* AlGa₃O₆ in R3, same cell size and shape as Sc₃AlO₆: PBEsol computed VBM–CBM gap 2.0 eV; vs observed: Al0.5Ga1.5O3 (alloy, monoclinic beta, C2/m): band gap = 5.15 eV (film, XPS energy loss onset)
* OsSbS in P2₁/c, same cell size and shape as FeSbS: PBEsol computed VBM–CBM gap 1.4 eV; vs observed: unstrained OsSbS (P21/c): band gap = 1.2 eV (powder, 300 K, handbook value)